When Pt2IrSi3 [P4/mmm] is calculated with BLYP, the mean density of states in a window of roughly ±0.2 eV centred on E_F is 0.426 states/eV per atom.
When cadmium silicon phosphide [I-42d] is calculated with r2SCAN, the B_0 is 84 GPa. When CdSiP2 (I-42d) is measured, the bulk modulus is 97 GPa (chalcopyrite).
We ran HSE06 on HfV2N [P4/nmm] and found that its E_form is -0.94 eV atom⁻¹.
When AgMgCuSe2 [P2/c] is calculated with LDA, the m_e* is 0.31 m_e.
We ran PBEsol on ZnHg5Te6 [I222] and found that its cell volume per atom is 29.6 Å3/atom.
When ordered Sn0.5Ge0.4Si0.1 [Imm2] (at a pressure of 2 GPa) is calculated with PET-OMat-S (machine-learned potential), the min. optical phonon freq. at Γ (imag. as negative) is 31.86 cm-1.
We ran MACE-MPA-0 (machine-learned potential) on ordered PdNiGe0.5Si0.5 [P4mm] and found that its Hill shear modulus is 37.70 GPa, its Hill Young's modulus E_H is 104.5 GPa, its stiffness matrix element C11 is 165.7 GPa, its stiffness matrix element C12 is 152.3 GPa, its stiffness matrix element C13 is 121.0 GPa and its stiffness matrix element C33 is 268.0 GPa.
When ordered Ti4Zn0.5Cd0.5 [Cmmm] is calculated with HSE06, the mean density of states in a window of roughly ±0.4 eV centred on E_F is 0.792 states/eV per atom and the highest zone-center phonon frequency of the computed cell is 285.6 cm-1.
When YScO4 [Cm] is calculated with PET-OMAD-S (machine-learned potential) (remark: without LO-TO splitting), the maximum zone-center phonon frequency (no LO-TO splitting) is 894 cm-1.
When CsRbAgSb [Ama2] (+1.5% isotropic strain within the (001) plane) is calculated with r2SCAN, the longest Ag bond length in the first coordination shell is 2.708 Å and the strain along the (001) plane normal is -0.676 %.
When Ni5AuSn6 [R-3] (-0.75% isotropic strain within the (0001) plane) is calculated with vdW-DF-cx, the mean density of states in a window of roughly ±0.4 eV centred on E_F is 0.484 states/eV per atom.
When ordered BeHg0.5Zn0.5Te2 [P3m1] is calculated with r2SCAN+D3(BJ), the E_form is -0.34 eV atom⁻¹.
We ran PET-OMat-S (machine-learned potential) on Pd4Ag3 [I4/mmm] (lattice fixed to that of Au4Ag3) and found that its min. optical phonon freq. at Γ (imag. as negative) is 36.62 cm-1.
When anti-NiAs-type niobium nitride (under uniaxial strain of +1.6% in the [0001] direction) is calculated with r2SCAN, the cell volume per atom is 10.8 Å3/atom. In the lab, unstrained NbN (P63/mmc) shows a volume of 10.55 Å³/atom (diffraction).
When ordered Cd0.4Zn0.6Se0.8Te0.2 [Imm2] (lattice fixed to that of Mg2Zn3Se4Te) is calculated with HSEsol+SOC, the theoretical minimum direct band gap is 1.345 eV.
We ran HISS on CdAlSbO [Cm] and found that its mean density of states in a window of roughly ±0.4 eV centred on E_F is 0.099 states/eV per atom.